HfTiSiGeO8 (space group I-4m2, No. 119)
functional: MACE-MPA-0 (machine-learned potential)
shear modulus (Hill average): 70.44 GPa
Young's modulus (Hill average): 189.8 GPa
elastic constant C11: 291.5 GPa
elastic constant C12: 168.9 GPa
elastic constant C13: 139.4 GPa
elastic constant C33: 390.4 GPa

cadmium antimonide CdSb2 (space group Pna21, No. 33)
functional: PET-OMat-S (machine-learned potential)
shear modulus (Hill average): 14.26 GPa
Young's modulus (Hill average): 36.94 GPa
Poisson's ratio (Hill average): 0.296
longitudinal speed of sound in a polycrystal: 3.058 km/s
transverse speed of sound in a polycrystal: 1.647 km/s
elastic Debye temperature: 163.6 K

PdFe2CoNi8 (space group P4/mmm)
functional: MACE-MPA-0 (machine-learned potential)
shear modulus (Hill average): 97.45 GPa
Young's modulus (Hill average): 252.2 GPa
elastic constant C11: 285.2 GPa
elastic constant C12: 162.9 GPa
elastic constant C13: 160.2 GPa
elastic constant C33: 299.8 GPa

cobalt platinum silicide CoPt3Si8 (space group Pmmm, No. 47)
functional: MACE-MPA-0 (machine-learned potential)
shear modulus (Hill average): 29.12 GPa
Young's modulus (Hill average): 82.04 GPa
Poisson's ratio (Hill average): 0.408
longitudinal speed of sound in a polycrystal: 4.933 km/s
transverse speed of sound in a polycrystal: 1.941 km/s
elastic Debye temperature: 262.4 K

Ti2RuCu (space group P4/mmm)
functional: MACE-MPA-0 (machine-learned potential)
shear modulus (Hill average): 55.39 GPa
Young's modulus (Hill average): 147.2 GPa
elastic constant C11: 226.3 GPa
elastic constant C12: 125.2 GPa
elastic constant C13: 114.5 GPa
elastic constant C33: 160.1 GPa

SrTiN2 (space group P4/nmm)
functional: PBE
shear modulus (Hill average): 51.13 GPa
Young's modulus (Hill average): 134.5 GPa
elastic constant C11: 180.5 GPa
elastic constant C12: 150.2 GPa
elastic constant C13: 66.78 GPa

indium scandium aluminum oxide InScAl2O6 (space group P21/c, No. 14)
functional: SevenNet-0+D3(BJ) (machine-learned potential)
shear modulus (Hill average): 66.32 GPa
Young's modulus (Hill average): 173.1 GPa

Fe-Co compound Fe7Co (space group P2/m, No. 10)
functional: MACE-MPA-0 (machine-learned potential)
shear modulus (Hill average): 99.48 GPa
Young's modulus (Hill average): 258.2 GPa
Poisson's ratio (Hill average): 0.297
longitudinal speed of sound in a polycrystal: 6.612 km/s
transverse speed of sound in a polycrystal: 3.550 km/s
elastic Debye temperature: 518.0 K

InGaPSb (space group Pmm2)
functional: PET-OMAD-S (machine-learned potential)
shear modulus (Hill average): 25.33 GPa
Young's modulus (Hill average): 66.00 GPa
Poisson's ratio (Hill average): 0.302
Vickers hardness (empirical estimate): 3.826 GPa
longitudinal speed of sound in a polycrystal: 4.137 km/s
transverse speed of sound in a polycrystal: 2.202 km/s

Sc2InBi3 (space group P-6m2)
functional: PET-OMat-S (machine-learned potential)
shear modulus (Hill average): 3.62 GPa
Young's modulus (Hill average): 10.58 GPa
elastic constant C11: 48.79 GPa
elastic constant C12: 38.04 GPa
elastic constant C13: 38.84 GPa
elastic constant C33: 61.40 GPa

Ruddlesden–Popper Ba3Sn2O7
functional: rigid-ion Morse (force field)
shear modulus (Hill average): 58.53 GPa
Young's modulus (Hill average): 150.6 GPa
elastic constant C11: 216.0 GPa
elastic constant C12: 73.08 GPa
elastic constant C13: 68.53 GPa
elastic constant C33: 204.6 GPa

ZrTa (space group R-3m)
functional: EAM (force field)
shear modulus (Hill average): 24.94 GPa
Young's modulus (Hill average): 69.60 GPa
elastic constant C11: 169.8 GPa
elastic constant C12: 90.62 GPa
elastic constant C13: 73.53 GPa
elastic constant C33: 182.4 GPa

barium hafnium niobium oxide Ba2HfNbO6 (space group P4/mmm, No. 123)
functional: MACE-MPA-0 (machine-learned potential)
shear modulus (Hill average): 81.13 GPa
Young's modulus (Hill average): 207.3 GPa
elastic constant C11: 293.7 GPa
elastic constant C12: 84.14 GPa
elastic constant C13: 88.92 GPa
elastic constant C33: 286.2 GPa

AlGa3B4N4P4 (space group P-6m2)
functional: PET-OMAD-S+D3(BJ) (machine-learned potential)
shear modulus (Hill average): 54.33 GPa
Young's modulus (Hill average): 139.6 GPa
elastic constant C11: 438.1 GPa
elastic constant C12: 178.9 GPa
elastic constant C13: 13.28 GPa
elastic constant C33: 75.45 GPa

vanadium manganese silicide VMn2Si (space group Fm-3m, No. 225)
functional: MACE-MPA-0 (machine-learned potential)
shear modulus (Hill average): 104.7 GPa
Young's modulus (Hill average): 273.0 GPa
elastic constant C11: 361.3 GPa
elastic constant C12: 166.4 GPa
elastic constant C44: 109.9 GPa
Poisson's ratio (Hill average): 0.303

copper monochloride (space group Fm-3m, No. 225)
functional: PBE
shear modulus (Hill average): 4.41 GPa
Young's modulus (Hill average): 12.92 GPa
energy relative to the wurtzite structure: 170.4 meV/atom
Poisson's ratio (Hill average): 0.463
observed: CuCl (F-43m): shear modulus 8.9 GPa, Young's modulus 24.8 GPa; CuCl (zincblende, F-43m): Poisson's ratio 0.396 (Hill average from single-crystal stiffnesses, ultrasonic pulse)

Ag-Cu-Sn compound Ag3Cu3Sn2 (space group Pmm2, No. 25)
functional: SevenNet-l3i5 (machine-learned potential)
shear modulus (Hill average): 16.13 GPa
Young's modulus (Hill average): 45.67 GPa

B2 ScRh (space group Pm-3m, No. 221)
functional: PBEsol
shear modulus (Hill average): 57.15 GPa
Young's modulus (Hill average): 152.6 GPa
elastic constant C11: 223.7 GPa
elastic constant C12: 119.0 GPa
elastic constant C44: 60.61 GPa
Poisson's ratio (Hill average): 0.335

copper
functional: EAM (force field)
shear modulus (Hill average): 47.96 GPa
Young's modulus (Hill average): 128.9 GPa
elastic constant C11: 170.0 GPa
elastic constant C12: 121.8 GPa
elastic constant C44: 75.81 GPa
Poisson's ratio (Hill average): 0.344
observed: shear modulus 48 GPa (polycrystal, 293 K), Young's modulus 130 GPa (fcc, 298 K), C11 168.3 GPa (single crystal, 298 K), C12 121 GPa (fcc, single crystal, 298 K), C44 75.4 GPa (cubic, single crystal, 298 K), Poisson's ratio 0.35 (298 K)

GaAlNP (space group Pmm2, No. 25)
functional: PBE
shear modulus (Hill average): 64.46 GPa
Young's modulus (Hill average): 162.2 GPa

Li4Au3Cu3Ge2 (space group Cm)
functional: PET-MAD-S 1.6 (machine-learned potential)
shear modulus (Hill average): 30.62 GPa
Young's modulus (Hill average): 81.19 GPa

gallium iron oxide GaFe3O6 (space group R3, No. 146)
functional: SevenNet-0 (machine-learned potential)
shear modulus (Hill average): 66.80 GPa
Young's modulus (Hill average): 174.6 GPa
elastic constant C11: 254.5 GPa
elastic constant C12: 117.3 GPa
elastic constant C13: 95.24 GPa
elastic constant C33: 236.7 GPa

Ca2ZrSnO6 (space group P4/mmm)
functional: PBEsol
shear modulus (Hill average): 86.46 GPa
Young's modulus (Hill average): 220.8 GPa
elastic constant C11: 276.5 GPa
elastic constant C12: 144.1 GPa
elastic constant C13: 78.16 GPa

CuPt-type InGaAs2
functional: MACE-MPA-0 (machine-learned potential)
shear modulus (Hill average): 22.91 GPa
Young's modulus (Hill average): 60.10 GPa
elastic constant C11: 89.16 GPa
elastic constant C12: 36.63 GPa
elastic constant C13: 30.63 GPa
elastic constant C33: 105.2 GPa

Li2TaPO6 (space group R3, No. 146)
functional: PET-OMat-S (machine-learned potential)
shear modulus (Hill average): 133.1 GPa
Young's modulus (Hill average): 317.9 GPa
elastic constant C11: 326.3 GPa
elastic constant C12: 48.67 GPa
elastic constant C13: 118.5 GPa
elastic constant C33: 350.5 GPa

Ga2TeSe (space group R3m, No. 160)
functional: PBE+D3(BJ)
shear modulus (Hill average): 17.67 GPa
Young's modulus (Hill average): 44.18 GPa
elastic constant C11: 79.64 GPa
elastic constant C12: 20.11 GPa
elastic constant C13: 12.79 GPa

titanium indium oxide TiInO3 (space group R3c, No. 161)
functional: MACE-MPA-0 (machine-learned potential)
shear modulus (Hill average): 50.49 GPa
Young's modulus (Hill average): 136.8 GPa
elastic constant C11: 251.8 GPa
elastic constant C12: 152.8 GPa
elastic constant C13: 113.1 GPa
elastic constant C33: 183.1 GPa

β-tritin tetranitride
functional: r2SCAN
shear modulus (Hill average): 38.41 GPa
Young's modulus (Hill average): 104.6 GPa
elastic constant C11: 165.7 GPa
elastic constant C12: 113.0 GPa
elastic constant C13: 78.02 GPa
observed: Sn3N4 (γ, spinel, Fd-3m): shear modulus 64 GPa (nanoindentation)

indium gallium phosphide InGaP2 (space group P3m1, No. 156)
functional: SevenNet-l3i5 (machine-learned potential)
shear modulus (Hill average): 34.59 GPa
Young's modulus (Hill average): 86.95 GPa
elastic constant C11: 104.8 GPa
elastic constant C12: 34.18 GPa
elastic constant C13: 33.61 GPa
elastic constant C33: 125.9 GPa

ScInO3 (space group R32)
functional: PBEsol
shear modulus (Hill average): 69.95 GPa
Young's modulus (Hill average): 185.4 GPa
elastic constant C11: 294.7 GPa
elastic constant C12: 154.4 GPa
elastic constant C13: 120.5 GPa

columbium
functional: CHGNet 0.3.0 (machine-learned potential)
shear modulus (Hill average): 9.68 GPa
Young's modulus (Hill average): 28.35 GPa
elastic constant C11: 163.4 GPa
elastic constant C12: 115.9 GPa
elastic constant C44: 4.77 GPa
Poisson's ratio (Hill average): 0.464
observed: shear modulus 37.2 GPa (293 K, isotropic aggregate), Young's modulus 104.9 GPa (bcc), C11 246.5 GPa (bcc, single crystal, 300 K), C12 134.5 GPa (bcc, single crystal, 300 K, adiabatic), C44 28 GPa (bcc, single crystal, ultrasonic), Poisson's ratio 0.397 (293 K, isotropic aggregate)

Ni-Pt compound Ni3Pt (space group Pm-3m, No. 221), constrained to the Ni3Fe lattice
functional: PET-OMat-S (machine-learned potential)
shear modulus (Hill average): 125.5 GPa
Young's modulus (Hill average): 332.3 GPa
elastic constant C11: 416.6 GPa
elastic constant C12: 263.8 GPa
elastic constant C44: 175.0 GPa